Computed values

| Crystal | Symmetry | System | Method | Remark | Result | expt. |
|---|---|---|---|---|---|---|
| AgAuB2O4 | C2 | - | HSE06+D3 | - | calculated band gap 3.64 eV | - |
| I4Na2Pb | Imma | Imma configuration, 62% heteroatomic pairs | SCAN+rVV10 | - | CBM effective mass 0.20 m_0 | - |
| PtRu | P4/mmm | - | DFT (PBEsol) | - | calculated band gap 0.00 eV | - |
| IrMo7 | Fm-3m | - | DFT (PBEsol) | - | formation energy from the elements 0.22 eV/atom | - |
| NaRb3S2 | P-4m2 | - | DFT (r2SCAN) | - | atomic volume 35.6 Å³/atom | - |
| Co4Pt5 | I4/mmm | - | rVV10 | - | magnetic moment per atom 0.97 Bohr magnetons per atom | - |
| La4Zn3 | R-3 | - | DFT (PBEsol) | - | mass density 6.889 g/cm^3; average nearest-neighbor distance 3.166 angstrom; lattice constant a 13.98 angstrom; cell parameter along the c axis 6.424 angstrom; avg. NN distance at the Zn site (10 neighbors) 3.280 angstrom | - |
| O2S | P42/mbc | - | PET-OMat-S+D3(BJ) (machine-learned potential) | - | atomic volume 14.4 Å³/atom | O2S (Aea2): volume = 18.45 Å³/atom (143 K, diffraction) |
| CGeO4 | I-4 | - | DFT (PBEsol) | - | incompressibility 61 GPa | - |
| CH4As2Te | P21/c | - | r²SCAN+D3(BJ) | - | atomic volume 19.4 Å³/atom | - |
| AlC2Hf7N2 | Pmm2 | - | BEEF-vdW | - | formation energy from the elements -0.78 eV/atom | - |
| MnNi2Co | I4/mmm | - | PBEsol+SOC | - | electronic DOS in a window of about ±0.2 eV centered on the Fermi energy 1.374 states/eV per atom; maximum site-projected spin moment 2.582 Bohr magnetons; maximum absolute local orbital moment 0.054 Bohr magnetons | - |
| Fr3RbCu4 | Pmmm | - | PET-MAD-S 1.6 (machine-learned potential) | - | formation energy from the elements 0.61 eV/atom | - |
| Al5Ni4Ti | P4/mmm | - | SevenNet-0 (machine-learned potential) | without LO-TO splitting | highest optical phonon frequency at Γ 329 cm⁻¹ | - |
| LaNiO3 | R-3c | +2.4% uniaxial strain along [1-100] | hybrid DFT (HSE06) | - | electronic DOS in a window of about ±0.2 eV centered on the Fermi energy 0.205 states/eV per atom; strain energy 0.226 meV per atom; σ_uniaxial (tensile > 0) 2.777 GPa | - |
| Co3Cu4 | R3m | - | PET-OMat-S (machine-learned potential) | without LO-TO splitting | highest optical phonon frequency at Γ 292 cm⁻¹ | - |
| C4Si3Ta | R3m | - | DFT (PBEsol) | - | atomic volume 11.3 Å³/atom | - |
| ludlockite As10Fe4O22Pb | - | (001)-plane biaxial strain: +1% | HISS | not the ground state | maximum site-projected spin moment 4.273 Bohr magnetons | - |
| Ti6MoFe | I4/mmm | - | EAM (force field) | - | lowest zone-centre optic mode frequency (negative when imaginary) 129.2 cm⁻¹ | - |
| c-BN | - | (111)-plane biaxial strain: -2% | DFT (LDA) | - | atomic volume 5.6 Å³/atom | unstrained BN (F-43m): volume = 5.91 Å³/atom (diffraction) |
| Cr3Ni | Pm-3n | - | PET-OMat-S (machine-learned potential) | - | atomic volume 11.3 Å³/atom | - |
| GeIn4STe6 | P-3m1 | - | PET-MAD-S 1.6 (machine-learned potential) | doubtful: it includes the strain energy of another functional's geometry | formation energy from the elements -0.35 eV/atom | - |
| Hg2Pb3Te6Zn | Cm | - | DFT (r2SCAN) | - | avg. NN distance at the Pb site (4 neighbors) 3.186 angstrom | - |
| Cu2S4TiZn | I-4 | - | DFT (r2SCAN) | - | atomic volume 18.8 Å³/atom | - |
| AgAuS | C2/c | - | r²SCAN+D3(BJ) | - | CBM effective mass 0.13 m_0 | - |
| La2O6PtZn | C2/m | - | DFT (PBEsol) | - | lowest zone-centre optic mode frequency (negative when imaginary) 91.03 cm⁻¹ | - |
| Cu3Co4Ni5 | Pmm2 | - | LAK | - | magnetic moment per atom 0.93 Bohr magnetons per atom | - |
| Cu2Se5Sr2Zr | C2/m | - | SevenNet-l3i5 (machine-learned potential) | - | atomic volume 23.9 Å³/atom | - |
| Ca2O4Ti | I4/mmm | - | DFT (r2SCAN) | - | median energy of optical transitions 7.498 eV | - |
| C2H5N7O4 | P21/c | - | r²SCAN+rVV10 | - | atomic volume 9.0 Å³/atom | volume = 9.37 Å³/atom (153 K, diffraction) |
| Ge3NbRu4 | Pmmm | - | PET-MAD-S 1.6 (machine-learned potential) | - | lowest zone-centre optic mode frequency (negative when imaginary) 73.88 cm⁻¹ | - |
| Pd3PtSe6Te2 | P1 | - | DFT (PBEsol) | - | atomic volume 20.5 Å³/atom | - |